First-principles data

Calculations on Y3ScGe8 (space group C222) with r²SCAN yield a density ρ of 5.824 g/cm³, a nearest-neighbor distance averaged over all atoms of 2.688 angstrom, a unit-cell parameter a of 5.533 angstrom, a cell parameter along the b axis of 16.61 angstrom, a unit-cell parameter c of 5.537 angstrom and an average distance between Y and its 12 nearest neighbours of 3.196 angstrom. Calculations on Pt2Ag (space group P2_1/m) with PET-MAD-S 1.6 (machine-learned potential) yield a volume per atom of 16 A^3/atom. Calculations on CdSbO2Cl (space group P2_1/m) with rev-vdW-DF2 yield a hole effective mass mh* harmonically averaged over directions of 1.146 mₑ. Calculations on MgNbZn2 (space group P4/mmm) with GGA-PBEsol yield a c13 of 81.79 GPa, a c33 of 112.7 GPa, a c44 of 100.6 GPa, a VRH Poisson's ratio of 0.270, a polycrystalline longitudinal elastic wave velocity vl of 5.154 km s⁻¹ and a polycrystalline transverse sound velocity of 2.895 km s⁻¹. With GGA-PBEsol, we obtain for the (11-20) TiPdGe surface (space group P-6m2) (8.5-Å-thick slab) a work function φ of 4.5 eV. Calculations on a carbon substitutional on boron (6-fold site) in Ta7Ru6B8 (space group P6/m) (substituted fraction x = 1/16) with MS-B86bl yield a DOS near EF (about ±0.4 eV) of 0.394 states/eV per atom. Calculations on C substituting for N (site 3 of 7) in Y3Sc4N7 (space group Imm2) (1 in 14) with GGA-PBEsol yield a substitutional energy of 3.9 eV. With HSE, we obtain for a neutral aluminum monovacancy in AlNbO4 (space group F-43m) (24-atom host supercell, chemical potentials taken from the elemental phases) (remark: doubtful: it includes the strain energy of another functional's geometry) a defect formation enthalpy ΔHf of 16.8 eV. With r²SCAN, we obtain for the (010) surface of NbRhNi (space group Amm2) (5.4 Å film) a nearest-neighbor distance averaged over all atoms of 2.527 angstrom, a slab thickness d between the centres of the outermost atoms of 3.539 angstrom and a smallest interatomic separation of 2.465 angstrom. With SOGGA, we obtain for a neutral nickel-on-titanium antisite defect in orthorhombic TiNiSi (24-atom host supercell, chemical potentials taken from the elemental phases) (remark: doubtful: it includes the strain energy of another functional's geometry) a defect formation enthalpy ΔHf of 2.1 eV. Calculations on coesite (SiO2) (space group C2/c) with r²SCAN yield a unit-cell parameter a of 7.149 angstrom, a cell parameter along the b axis of 12.40 angstrom, a unit-cell parameter c of 7.136 angstrom and a β (conventional cell) of 119.5 degrees. In the lab, SiO2 (C2/c) shows a = 7.136, b = 12.369, c = 7.174 Å (coesite (monoclinic), single crystal, single-crystal X-ray diffraction, on the paper's own axes). Calculations on the (100) PdAuAg surface (space group C2) (4.6-Å-thick slab) with HSE yield a DOS near EF (about ±0.2 eV) of 0.285 states/eV per atom.